Within vdW-DF3-opt2, hexagonal WMoS₄ (space group P-6m2) (ε_biax = +4.5% in the (0001) plane) is found to have a computed band gap of 0.17 eV. As measured, unstrained WMoS4 (alloy, P63/mmc) has a band gap of 1.4 eV (photoluminescence at ambient conditions).
B2 MnPd (space group Pm-3m) (+1.2% biaxial strain in the (001) plane) was studied in MACE-MPA-0 (machine-learned potential) (remark: not the ground state; without LO-TO splitting), where its highest phonon wavenumber at q = 0 (without LO–TO splitting) equals 184 cm⁻¹.
HfTaO4 (space group I41md) was studied in OFR2, where its computed band gap equals 0.00 eV.
Within r²SCAN+D3(BJ), trigonal MgZn₇O₈ (space group P3m1) (ε_biax = +3% in the (0001) plane, all other strains zero) is found to have an orientationally averaged electronic relative permittivity εr,∞ of 4.146 and an orientationally averaged refractive index in the long-wavelength limit of 2.036.
trigonal Cs₂KAt₃ (space group P-3m1) was studied in DFT-LDA, where its incompressibility equals 13 GPa.
Sr2SiO4 (space group I4/mmm) (on the lattice of Ca2SiO4) was studied in DFT-LDA, where its computed Eg (direct) equals 4.299 eV.
Within r²SCAN+D3(BJ), CaThI2Br4 (space group C2) is found to have a computed band gap of 3.64 eV.
Within DFT (PBEsol), HfSnO4 (space group C2/c) (+0.75% biaxial strain in the (100) plane) is found to have a strain energy per atom of 1.605 meV per atom and an average in-plane stress (tensile positive) of 2.998 GPa.